Simulation summary

Task: estimate the r2SCAN result for SrZrO3 in Pnma.
Answer: computed band-gap energy 4.3 eV

Task: estimate the B3LYP result for Pb3HfZr2Se9 in P3m1 (at p = 4 GPa).
Answer: computed band-gap energy 1.2 eV

Task: estimate the rev-vdW-DF2 result for WHf2TiS5Se3 in Pm.
Answer: computed band-gap energy 0.0 eV

Q: What does PBEsol give for Rb2NaBiF6 in P4/mmm?
A: The computed band-gap energy is 3.2 eV.

Q: What does PBE give for Co2NiGe2Si in P3m1?
A: The computed band-gap energy is 0.0 eV.

Task: estimate the HSE06 result for Hf2SSe3 in P3m1.
Answer: computed band-gap energy 0.9 eV
When Hf2SSe3 (alloy, P-3m1) is measured, the band gap is 1.35 eV (300 K, optical absorption edge).

Q: What does r2SCAN+rVV10 give for TaCoNiSi2 in I-4m2?
A: The computed band-gap energy is 0.0 eV.

Q: What does PBE give for Cu2InGaS4 in I-4 (-0.5% biaxial strain in the (001) plane)?
A: The computed band-gap energy is 0.3 eV.

Q: What does PBEsol give for Sn3Pb3Si2 in Pmm2 (at p = 0.5 GPa)?
A: The computed band-gap energy is 0.0 eV.

Task: estimate the PBE0@PBE result for Cd3Zn3S5Se in Cm (+1% biaxial strain in the (001) plane).
Answer: computed band-gap energy 3.1 eV

Q: What does PBE+D3+SOC give for NaSnN in P63mc (-3% uniaxial strain along [0001])?
A: The computed band-gap energy is 1.1 eV.

Q: What does PBE give for AlAs (in the AlP lattice)?
A: The computed band-gap energy is 1.3 eV.
Measurements on unstrained AlAs (cubic, F-43m) find a band gap of 2.16 eV (indirect).

Q: What does rVV10 give for Ge2As2Te5 in P-3m1 (-1.2% equibiaxial strain in (0001))?
A: The computed band-gap energy is 0.4 eV.

Q: What does rSCAN give for Ni2PdSn in Fm-3m?
A: The computed band-gap energy is 0.0 eV.

Q: What does GW (G0W0@LDA) give for rhombohedral BaTiO3 (under biaxial strain of +2% in the (0001) plane, other dimensions fixed)?
A: The computed band-gap energy is 4.3 eV.
Experiment gives unstrained BaTiO3 (P4mm) a band gap of 3.3 eV.

Task: estimate the LAK result for Si4Ge3Sn in Pm.
Answer: computed band-gap energy 0.6 eV

Q: What does PBEsol give for Ag2PbP2O7 in P-1?
A: The computed band-gap energy is 2.1 eV.

Task: estimate the HSE06 result for Ge5Si3 in P3m1 (+1% uniaxial strain along [11-20]).
Answer: computed band-gap energy 0.8 eV

Q: What does PBEsol+D3(BJ) give for BaAlSiH in P3m1?
A: The computed band-gap energy is 0.5 eV.

Task: estimate the PBEsol result for GaAlN2 in R-3m (in the ScAlN2 lattice).
Answer: computed band-gap energy 1.5 eV

Task: estimate the r2SCAN result for TiZr3O8 in P2/m.
Answer: computed band-gap energy 2.8 eV

Task: estimate the r2SCAN+rVV10 result for TiZr4O10 in I4/mmm.
Answer: computed band-gap energy 1.8 eV
Measurements on Zr0.8Ti0.2O2 (alloy, tetragonal, P42/nmc) find a band gap of 3.68 eV (film, photocurrent spectroscopy).

Task: estimate the PBE result for BAlPSb in R3m (at p = 4 GPa).
Answer: computed band-gap energy 0.0 eV

Task: estimate the PBE+D3(BJ)-ATM result for Cu3NbSe3S in R3m (+2% equibiaxial strain in (11-20)).
Answer: computed band-gap energy 1.3 eV